Q: What does PBEsol+SOC give for MgMnPt₂ [Pmmm, orthorhombic] (at 4.5 GPa)?
A: The net magnetization is 0.00 μB/atom.

Task: estimate the r²SCAN+rVV10 result for Sc₂TiMnAu₈ [I4/mmm, tetragonal].
Answer: net magnetization 0.38 μB/atom

Task: estimate the LDA result for Ba₃FeNb₂O₉ [P3̄m1, trigonal].
Answer: net magnetization 0.27 μB/atom

Q: What does LDA (VWN) give for MnGaSn [I4mm] (+1.5% biaxial strain in the (001) plane, other dimensions held)?
A: The net magnetization is 0.00 μB/atom.

Task: estimate the PBEsol result for Fe2Al3 [P-3m1] (remark: not the ground state).
Answer: net magnetization 0.67 μB/atom

Q: What does PBEsol give for LaCoZn [P6̄m2, hexagonal] (lattice parameters set to LaIrZn values)?
A: The net magnetization is 0.00 μB/atom.

Q: What does PBEsol give for Cu₃AlNi₂ [P3m1, trigonal] (lattice parameters set to Ru₃AlNi₂ values)?
A: The net magnetization is 0.06 μB/atom.

Task: estimate the HSE06 result for Co₂Pt₈ZnCd [I4/mmm, tetragonal] (at 5 GPa).
Answer: net magnetization 0.46 μB/atom

Q: What does r²SCAN+rVV10 give for Fe₂CoGe [P4/mmm, tetragonal]?
A: The net magnetization is 1.81 μB/atom.
In experiments on Fe2CoGe (F-43m), the saturation moment per atom is 1.25 μB (polycrystal, 5 K, SQUID magnetometry at 5 T).

Q: What does HSE06 give for MnPd₅ [P6̄2m, hexagonal] (remark: not the ground state)?
A: The net magnetization is 0.99 μB/atom.

Task: estimate the optB88-vdW result for FeSn2 [P4/mmm].
Answer: net magnetization 0.60 μB/atom

Q: What does HSE06 give for Gd₂Cu₂GeSn [P6̄m2, hexagonal]?
A: The net magnetization is 2.37 μB/atom.

Task: estimate the HSE06 result for CoRh₂Pt [I4̄m2, tetragonal].
Answer: net magnetization 0.96 μB/atom

Q: What does MS1 give for PrMn₂Ge₂ [I4/mmm, tetragonal]?
A: The net magnetization is 1.32 μB/atom.
Experimentally, it has a saturation moment per atom of 0.78 μB (ThCr2Si2 type, powder, 4.2 K, at 20 kOe, Faraday method).

Q: What does PBEsol+U give for EuMg₂Au [Cmcm, orthorhombic]?
A: The net magnetization is 1.81 μB/atom.

Q: What does r²SCAN give for CrIr₃ [R3̄m, rhombohedral] (remark: doubtful: two programs disagree under PBEsol)?
A: The net magnetization is 0.32 μB/atom.

Task: estimate the SOGGA result for antiperovskite Co₃InN.
Answer: net magnetization 0.51 μB/atom

Q: What does SCAN give for rutile MoO₂ [P4₂/mnm, tetragonal]?
A: The net magnetization is 0.67 μB/atom.

Q: What does LDA give for Fe₂P₂O₇ [C2/m, monoclinic]?
A: The net magnetization is 0.73 μB/atom.

Task: estimate the r²SCAN+rVV10 result for CoPdNi4 [P3m1] (+2.4% uniaxial strain along [11-20], other dimensions held).
Answer: net magnetization 0.87 μB/atom

Task: estimate the PBEsol0 result for α-BiFeO₃.
Answer: net magnetization 0.00 μB/atom
When BiFeO3 (perovskite) is measured, the saturation moment per atom is 0.01 μB (in a saturating field, 5 K, weak ferromagnetism of canted antiferromagnet, epitaxial film, SQUID magnetometry).

Q: What does LDA give for HfFe5 [F-43m] (+3.6% uniaxial strain along [110], other dimensions held)?
A: The net magnetization is 1.76 μB/atom.

Task: estimate the PBEsol result for Ti₃Rh₂CoAl₃ [P6̄2m, hexagonal].
Answer: net magnetization 0.04 μB/atom

Q: What does PBEsol+SOC give for TiCo2Ge [Fm-3m] (on the lattice of TiCo2Si)?
A: The net magnetization is 0.48 μB/atom.
Experiment gives TiCo2Ge (Fm-3m) a net moment of 0.497 μB/atom (roughly, at 2 K, by SQUID magnetometry, on a polycrystal).

Q: What does r²SCAN give for Cs₂CaMnBr₆ [P3̄m1, trigonal]?
A: The net magnetization is 0.50 μB/atom.

Q: What does PBEsol give for NbIrCoAl [F4̄3m, cubic]?
A: The net magnetization is 0.49 μB/atom.

Q: What does PBEsol give for BaMn2Pb2 [Fmmm]?
A: The net magnetization is 1.53 μB/atom.

Task: estimate the r²SCAN result for CoIrGe₂ [Pmc2₁, orthorhombic] (lattice parameters set to RuIrGe₂ values).
Answer: net magnetization 0.19 μB/atom

Q: What does LDA give for K₂VCl₃F [Immm, orthorhombic] (remark: not the ground state)?
A: The net magnetization is 0.43 μB/atom.

Task: estimate the HSE06 result for LiRuF₆ [P312, trigonal] ((0001) in-plane biaxial strain of +2.4%, no out-of-plane cell relaxation).
Answer: net magnetization 0.38 μB/atom

Task: estimate the HSE06 result for V₆AlGa [Pm3̄, cubic] (lattice parameters set to V₆AlSn values).
Answer: net magnetization 0.52 μB/atom

Task: estimate the PBEsol+SOC result for SrEuCu2As2 [P-3m1].
Answer: net magnetization 1.16 μB/atom